Computed values

Ti7NiSi8 in Pm, #6, under biaxial strain of -2.25% in the (001) plane; PBE; volume: 14.3 Å³ per atom
Ge5SiN8 in R-3m, #166, under biaxial strain of +1.5% in the (0001) plane; PBE+D3(BJ); calculated band gap: 1.73 eV
TiNbSi4 in P21/m, #11; PBEsol; calculated band gap: 0.00 eV
Ga5NP3As in Imm2; PBEsol; bulk modulus: 92 GPa
Al2B4N3As3 in Amm2, #38, at the lattice parameters of Al2B4N3P3; r2SCAN+rVV10; calculated band gap: 0.69 eV
cesium strontium chloride (CsSrCl3) in Cm, #8, -0.75% uniaxial strain parallel to [100]; PET-OMAD-S+D3(BJ) (machine-learned potential) (remark: doubtful); energy relative to the unstrained cell: 0.111 meV/atom; uniaxial stress, positive in tension: -0.140 GPa
Fe3Co2 in Fmmm, #69, under biaxial strain of -2% in the (100) plane; PBEsol; net magnetic moment: 2.09 μB per atom
hafnium diboride (HfB2) in P6/mmm, #191, at the lattice parameters of AlB2; r2SCAN; mean distance to the nearest neighbour: 1.944 Å; mean distance from the Hf site to its 12 nearest neighbours: 2.374 Å
hafnium oxide (HfO2) in Pa-3, #205; PBEsol; Poisson's ratio (Hill average): 0.317; longitudinal speed of sound in a polycrystal: 6.163 km/s; transverse speed of sound in a polycrystal: 3.191 km/s; elastic Debye temperature: 473.1 K [experiment: HfO2 (P21/c): Debye temperature 484 K (polycrystal, from elastic constants, from sonic-resonance elastic moduli); HfO2 (phase not stated): Poisson's ratio 0.2]
KSbO2 in C2/c, #15; PBEsol; formation energy: -1.60 eV per atom
SiC in P63/mmc; GFN1-xTB (tight binding); volume: 9.6 Å³ per atom [experiment: SiC (R3m): volume 10.33 Å³/atom (diffraction)]
Fe5Pd4Pt in P4/mmm, on the lattice of Fe5Co4Pt; PBEsol; mean distance to the nearest neighbour: 2.462 Å; mean distance from the Pd site to its first shell of neighbours: 2.541 Å
MgZn3S4 in Pm, #6; RPBE; volume: 22.1 Å³ per atom
Hf3Si3N8 in Pm; PBEsol; volume: 13.1 Å³ per atom
Ge3Si8C3 in Cm, #8; PBE; volume: 16.6 Å³ per atom
SnZrS4 in P-3m1, #164; PBE+D3(BJ) (remark: without LO-TO splitting); highest zone-center phonon frequency: 356 cm⁻¹
face-centered cubic aluminum; r2SCAN+D3(BJ); density of states within about 0.2 eV of the Fermi level: 0.349 states/eV per atom; mean Fermi velocity: 15.28 10⁵ m/s; shear modulus (Hill average): 48.72 GPa; Young's modulus (Hill average): 125.3 GPa; elastic constant C11: 153.4 GPa; elastic constant C12: 69.56 GPa [experiment: shear modulus 26.5 GPa (298 K), Young's modulus 69 GPa (bulk), C11 106.75 GPa (single crystal, 298 K), C12 62.2 GPa (fcc, single crystal, 298 K)]
Zn5S2Se2Te in R3m, +1.6% biaxial strain in the (0001) plane, other dimensions held; PET-OMat-S (machine-learned potential); energy relative to the unstrained cell: 4.786 meV/atom; mean in-plane stress, positive in tension: 1.977 GPa
ScTlSeTe in R3m, #160; MACE-MPA-0 (machine-learned potential); bulk modulus: 34 GPa
BaPtP in P213, #198, -1.5% uniaxial strain parallel to [111]; PBEsol; volume: 23.0 Å³ per atom
Mg2ZnO3 in P-3m1, #164, under biaxial strain of +2.4% in the (0001) plane; PBE; mean electron effective mass: 0.31 electron masses
Ti4MoAl3 in Cm, #8; r2SCAN; shortest distance from Ti to its first shell of neighbours: 2.727 Å; longest distance from Ti to its first shell of neighbours: 2.982 Å
Al4P3As in R3m, #160; PBEsol; mean electron effective mass: 0.32 electron masses
CaGa2Si2 in P4mm, #99; PBEsol; density: 3.333 g/cm³; mean distance to the nearest neighbour: 2.637 Å; lattice constant a: 4.077 Å; lattice constant c: 7.063 Å; mean distance from the Ga site to its 10 nearest neighbours: 2.844 Å
Pd5In in Pmm2, #25; LDA (remark: doubtful); density of states within about 0.4 eV of the Fermi level: 0.951 states/eV per atom
cubic zinc telluride, under biaxial strain of +2.4% in the (001) plane; PET-OMat-S (machine-learned potential); lowest optical phonon at the zone centre (negative if imaginary): 160.1 cm⁻¹
TaVO5 in Pm, on the lattice of TaNbO5; HSE06; calculated band gap: 1.56 eV
SnSi2 in I4/mmm, #139; PBE; density of states within about 0.2 eV of the Fermi level: 0.491 states/eV per atom; mean Fermi velocity: 11.63 10⁵ m/s; energy relative to the P3m1 structure: 239.6 meV/atom
W2SSe3, sheet; r2SCAN (remark: doubtful); ionization potential: 5.30 eV
YScGaN3 in Cm, #8, under biaxial strain of -2% in the (001) plane; PBEsol; volume: 11.5 Å³ per atom
ZrTa3Si4 in Pmm2, #25; PBE; density: 9.323 g/cm³; mean distance to the nearest neighbour: 2.660 Å; lattice constant a: 3.439 Å; lattice constant b: 7.896 Å; lattice constant c: 4.896 Å; mean distance from the Zr site to its 10 nearest neighbours: 2.844 Å
Al4PAs2Sb in Pmm2, #25, under biaxial strain of +1% in the (001) plane; GFN1-xTB (tight binding); energy relative to the unstrained cell: 1.090 meV/atom; mean in-plane stress, positive in tension: 0.765 GPa